Simulation summary

crystal & symmetry & case & measured & theory & remark & result \\
\hline
cubic Sr$_{6}$CeO$_{8}$ (strontium cerium oxide) & Fm$\bar{3}$m, #225 & - & - & DFT-HSE06 & - & static relative permittivity 14.4 \\
rhombohedral intermetallic TiTa$_{4}$W$_{3}$ & R3m, #160 & - & - & DFT-r2SCAN & - & shear modulus of elasticity 75 GPa; modulus of elasticity 204 GPa \\
orthorhombic KCu$_{2}$NbSe$_{4}$ (potassium copper niobium selenide) & Ama2, #40 & - & volume 25.42 Å³/atom (diffraction) & r²SCAN+rVV10 & - & volume per atom 25.3 A^3/atom \\
Ti5MoN6 & C2/m & (131) surface & - & DFT-r2SCAN & - & WF 2.94 eV \\
cubic Tl$_{3}$NbS$_{4}$ (thallium niobium sulfide) & I$\bar{4}$3m, #217 & - & - & DFT-r2SCAN & - & theoretical density 6.00 g/cm3; energy relative to the most stable decomposition products -54 meV per atom; cohesive energy 3.86 eV/atom \\
tetragonal CuZn$_{2}$AlTe$_{4}$ (copper zinc aluminum telluride) & I$\bar{4}$2m, #121 & - & - & r²SCAN+rVV10 & - & r2SCAN Boltzmann-transport lattice thermal conductivity κ$_{l}$ along the best-conducting direction at 300 K 12.64 W/(m·K) \\
tetragonal BeCdGe$_{2}$P$_{4}$ & I$\bar{4}$, #82 & - & - & Boltzmann equation in the hybrid HSE06 & - & wave-like tunneling fraction of κ$_{L}$ at 300 K from the Boltzmann transport equation with HSE06 0.25 %; ratio of the largest to the smallest principal lattice thermal conductivity at 300 K calculated with the HSE06 hybrid functional 1.17; κ$_{L}$ along the lowest-κ$_{L}$ direction (HSE06, 300 K) 19.47 W/(m·K); mode-averaged phonon linewidth normalized by frequency at 300 K with the HSE06 hybrid functional 0.4 %; average κ$_{L}$ at 300 K (HSE06, BTE) 21.72 W/(m·K) \\
Lu(OH)2Cl & P21/m & - & - & rev-vdW-DF2 & - & formation energy from the elements -2.17 eV/atom \\
cubic intermetallic Mn$_{2}$CoAl & F$\bar{4}$3m, #216 & - & - & DFT-r2SCAN & - & incompressibility 106 GPa \\
monoclinic LiGeSbTe$_{3}$ & Cm, #8 & ISPIN = 1 & - & DFT-r2SCAN & - & calculated band gap E$_{g}$ 0.19 eV \\
tetragonal Tb$_{2}$PtGa$_{4}$Si$_{2}$ (terbium platinum gallium silicide) & I4/mmm, #139 & - & - & DFT-r2SCAN & - & theoretical density 8.18 g/cm3; energy relative to the most stable decomposition products 98 meV per atom; density of states at the Fermi level 0.37 per eV per atom \\
ZnO (zinc oxide) & - & - & - & a fit to the RPA's screening (on r²SCAN's bands) & - & reciprocal screening length 1.39 Å⁻¹ \\
tetragonal Pd$_{5}$ZnP (palladium zinc phosphide) & P4/mmm, #123 & - & - & DFT-r2SCAN & - & spin polarization P of the electric current (P < 0 for minority spin) 0.00 %; lowest plasma frequency ω$_{p}$ along any direction 4.43 eV; ω$_{p}$ (maximum over directions) 5.20 eV; ρλ product 15.5 10⁻¹⁶ Ω m²; ρλ figure of merit along the optimum axis 12.1 10⁻¹⁶ Ω m²; (ρλ)_max (worst axis) 18.0 10⁻¹⁶ Ω m² \\
tetragonal intermetallic Zr$_{2}$Hg & I4/mmm, #139 & - & - & r²SCAN, with independent particles & - & extinction coefficient κ of the film at a wavelength of 193 nm 2.11; index of refraction of the film at 193 nm 1.11; film thickness required to reach an optical density of 3 at 193 nm 53 nm \\
Y2Sc2Ga2O & I4/mmm & - & - & DFT-r2SCAN & without scattering by electrons; metallic, and in good metals electrons carry most of the heat; the lattice part leaves out scattering by electrons, so may be too high & lattice thermal conductivity κ$_{a}$ at 300 K from r2SCAN BTE calculations 10.76 W/(m·K); r2SCAN lattice thermal conductivity κ$_{L}$ in the b direction at 300 K from the phonon Boltzmann equation 10.76 W/(m·K); c-axis κ$_{lat}$ at 300 K from first-principles Boltzmann transport (r²SCAN) 3.91 W/(m·K); isotopically pure average lattice thermal conductivity at 300 K (r2SCAN, BTE) 8.54 W/(m·K); r2SCAN Boltzmann-transport lattice thermal conductivity κ$_{l}$ along the best-conducting direction at 300 K 10.76 W/(m·K) \\
Ba2HgO3 & R-3m & - & - & DFT-HSE06 & - & calculated direct gap E$_{g}$^dir 3.56 eV; theoretical density 6.39 g/cm3; energy relative to the most stable decomposition products 10 meV per atom \\